| Crystal | Symmetry | Case | Theory | Remark | Result | observed |
|---|---|---|---|---|---|---|
| In₃GaP₂As₂ | Cm | (001)-plane biaxial strain: +2% | PET-MAD-S 1.6 (machine-learned potential) | - | average volume per atom 26.2 A^3/atom | - |
| LaYPt₄Ga₄ | P4mm | (001)-plane biaxial strain: +2% | PET-OMat-S (machine-learned potential) | - | average volume per atom 19.4 A^3/atom | - |
| germanium-II | - | - | PBEsol | doubtful | energy relative to the diamond cubic phase 154.9 meV per atom | - |
| RuCo2NiSi8 | R3m | -1% uniaxial strain along [1-100] | MACE-MPA-0 (machine-learned potential) | - | average volume per atom 13.6 A^3/atom | - |
| B₆N₅P | R3 | -3.6% biaxial strain parallel to (0001), zero out-of-plane strain | PBEsol | - | calculated Eg (direct) 3.212 eV | - |
| ReMoS₂Te₂ | P3m1 | - | LDA | - | average volume per atom 19.8 A^3/atom | - |
| Bi₂SbS₃ | P3̄m1 | - | WC | - | electronic density of states near the Fermi level (within about 0.2 eV) 0.527 states/eV per atom | - |
| Mg2Hg4S5Se | P3m1 | - | PET-OMat-S (machine-learned potential) | - | average volume per atom 26.3 A^3/atom | - |
| Hf₂TiN₃ | C2/m | Immm ordering | WC | - | electronic density of states near the Fermi level (within about 0.4 eV) 0.374 states/eV per atom | - |
| Ge₂SbBiTe₅ | P3m1 | - | LDA | - | average electron effective mass 0.10 mₑ | - |
| alpha-magnesium sulphate | - | - | PBEsol | - | average volume per atom 11.8 A^3/atom | volume = 10.96 Å³/atom (4 K, diffraction) |
| GdNbO4 | C2/c | - | PBE+U | - | calculated Eg sampled on the k-grid (possibly larger than the full-zone gap, set to 0 when less than 0.1 eV) 3.53 eV | - |
| Gd₂O₃ (gadolinia) | P4̄m2 | - | AM05+U | - | calculated energy gap 1.45 eV | Gd2O3 (bixbyite, Ia-3): band gap = 5.3 eV |
| pyrophanite (MnTiO3) | R-3 | -4.5% biaxial strain in the (0001) plane, other dimensions held | r2SCAN | - | hole conductivity effective mass (directional harmonic mean) 2.004 mₑ; maximum spin magnetic moment on a single atom 4.325 μ_B; strain energy per atom 70.84 meV per atom; mean in-plane stress σ∥ (positive = tensile) -25.20 GPa | unstrained MnTiO3 (I, R-3): ordered moment = 4.55 μB (for Mn, neutron diffraction) |
| W4VN5 | I4/m | at 3 GPa | PBEsol | - | near-EF spin polarization 54.36 % | - |
| WCrO₆ | Fm3̄m | - | PBE | doubtful | mass per unit volume 5.325 g/cm^3; average nearest-neighbor distance 1.827 angstrom; a-axis lattice constant 7.453 angstrom; mean distance d_avg of the 6 nearest atoms from the Cr site 1.815 angstrom | - |
| Ge₅Si₇ | Cm | (001)-plane biaxial strain: -1% | HSE06@PBE | - | calculated Eg (direct) 1.282 eV | - |
| InVO₄ (indium vanadate) | Cmmm | - | LDA | - | calculated Eg (direct) 0.566 eV | - |
| NaLuS₂ (sodium lutetium sulfide) | R3̄m | under uniaxial strain of +4.5% in the [11̄00] direction, other dimensions fixed | HSE06@PBE | - | calculated energy gap 3.44 eV | - |
| WSeTe | - | 2D form, uniaxial ε = +0.75% along the shortest lattice translation | HSE06@PBE | - | calculated Eg (direct) 1.940 eV | - |
| Ru₂Ir₂Co | R3m | +1.5% uniaxial strain parallel to [0001] | BLYP | - | total magnetic moment per atom 0.28 μB/atom | - |
| hexagonal rhenium diboride | - | - | r2SCAN | - | a-axis lattice constant 2.907 angstrom; cell parameter along the c axis 7.471 angstrom; mass per unit volume 12.62 g/cm^3; average nearest-neighbor distance 1.959 angstrom; distance from rhenium to the closest atom in its first coordination shell 2.226 angstrom; longest center-to-vertex distance in the Re coordination polyhedron 2.257 angstrom | a = 2.9, c = 7.478 Å (hexagonal, powder), density = 12.669 g/cm³ (X-ray) |
| Mn2Pt3Ni3 | Pmmm | - | MACE-MPA-0 (machine-learned potential) | - | ΔEf -0.29 eV/atom | - |
| Co3Ni2Ge2Si3 | Cmmm | - | r2SCAN+rVV10 | - | total magnetic moment per atom 0.26 μB/atom | - |